DFT results

compound	space group	system	experimental value	method	remark	result
1T-hafnium diselenide	P3̄m1	-	band gap = 1.13 eV	LDA (VWN)	-	calculated band gap 0.15 eV
MnFe2CoNi8	Pmm2	+2.4% uniaxial strain along [010]	-	RPBE	-	net moment 1.32 μB per atom
C	P43212	-	C (Fd-3m): volume = 5.67 Å³/atom (323 K, diffraction)	non-SCC DFTB (tight binding)	-	volume 5.7 Å³ per atom
Mg₂TiSiO₆	Cm	-	-	rigid-ion Morse (force field)	-	volume 11.0 Å³ per atom
Ti₃NbC₄	P4̄3m	uniaxially strained by +2% along [110], zero transverse strain	-	SevenNet-l3i5 (machine-learned potential)	-	energy relative to the unstrained cell 4.074 meV/atom; uniaxial stress, positive in tension 4.796 GPa
ordered Ba₀.₅Sr₀.₅TiO₃	P4/mmm	-0.5% [001] uniaxial strain	-	r2SCAN+D3(BJ)	-	energy relative to the unstrained cell 0.279 meV/atom; uniaxial stress, positive in tension -1.467 GPa
Zr₃Si₃N₈	R3	+1% [0001] uniaxial strain	-	DFT (PBE)	-	lattice constant a 9.272 Å; lattice constant c 6.814 Å; density 4.616 g/cm³; mean distance to the nearest neighbour 1.816 Å; shortest distance from Si to its first shell of neighbours 1.715 Å; longest distance from Si to its first shell of neighbours 1.829 Å
zinc-blende Si₀.₅Ge₀.₅	-	4 GPa	-	DFT (PBEsol)	-	lattice constant a 5.476 Å; density 4.075 g/cm³; mean distance to the nearest neighbour 2.371 Å; mean distance from the Si site to its 4 nearest neighbours 2.371 Å
Zn₃STe₂	Cm	biaxially strained by +1.5% in the (010) plane	-	DFT (PBE)	-	lattice constant a 7.362 Å; lattice constant b 12.45 Å; lattice constant c 7.361 Å; density 5.043 g/cm³; mean distance to the nearest neighbour 2.500 Å; shortest distance from Te to its first shell of neighbours 2.606 Å
Hf₃SiO₈	Immm	biaxially strained by -2.25% in the (100) plane	-	HSE06@PBE	-	calculated smallest direct gap 4.652 eV
FeMnPtNi	Pmmm	biaxially strained by +2% in the (001) plane	-	DFT (PBE)	-	net moment 0.00 μB per atom
Au₄InSn	R3	-	-	PBE+D3(BJ)	doubtful: it includes the strain energy of another functional's geometry	energy of formation -0.09 eV per atom
ordered Sc₀.₅Al₀.₅N	C2/m	-	-	DFT (PBEsol)	-	density 4.199 g/cm³; mean distance to the nearest neighbour 2.105 Å; lattice constant a 15.72 Å; lattice constant b 3.027 Å; lattice constant c 5.271 Å; β of the conventional cell 109.1 °
TaPtS4	P2/m	-	-	DFT (PBE)	doubtful: it includes the strain energy of another functional's geometry	energy of formation -0.63 eV per atom
Na₂La₂O₃Se	Imm2	-	-	DFT (PBE)	-	volume 22.1 Å³ per atom
Ba2ZrSnO6	P4/mmm	on the lattice of Sr2ZrSnO6	-	SevenNet-l3i5 (machine-learned potential)	-	bulk modulus 179 GPa